| Compound | Symmetry | System | Functional | Calculated band gap [eV] | experiment |
|---|---|---|---|---|---|
| monoclinic F7 Ge1 Li1 Mn1 | C2 | - | r²SCAN+rVV10 | 3.26 | - |
| double perovskite Ca2MgTeO6 | - | - | HSE06 | 5.19 | - |
| rhombohedral Al3 P1 S3 | R-3m | - | HSE06 | 2.18 | - |
| AuSbTe | C2/c | - | r2SCAN | 0.48 | - |
| MnPoO3 | Pnma | - | r2SCAN | 1.82 | - |
| orthorhombic Sr1 Zn1 | Cmcm | - | r2SCAN | 0.00 | - |
| orthorhombic lithium aluminum diselenide | Cmmm | - | r2SCAN | 2.80 | LiAlSe2 (Pna21): band gap 3.6 eV (powder, optical band gap) |
| orthorhombic Ag2 K2 S4 Si1 | Fddd | - | HSE06 | 3.39 | - |
| monoclinic magnesium thioaluminate | Pc | start: r²SCAN | GW (G₀W₀@r²SCAN) | 5.80 | MgAl2S4 (Pnma): optical gap 4.33 eV (at 13 K, by optical absorption, on a single crystal) |
| tetragonal Ba1 Ir1 | P4/mmm | - | r2SCAN | 0.00 | - |
| tetragonal Ba1 I4 Mg1 | I41/a | - | r²SCAN+rVV10 | 3.95 | - |
| cubic dipotassium hexafluorotitanate | Fm-3m | - | HSE06 | 7.40 | - |
| orthorhombic Bi1 Cs1 Hf2 O6 | Pmc21 | - | PBEsol | 3.93 | - |
| orthorhombic calcium hafnium oxide | Cmcm | - | HSE06 | 4.68 | - |
| trigonal F6 Mg1 Pb2 | P-3 | - | G0W0 with spin-orbit coupling | 6.98 | - |
| Zr2IBr3 | P21/m | start: r²SCAN | GW (G₀W₀@r²SCAN) | 0.96 | - |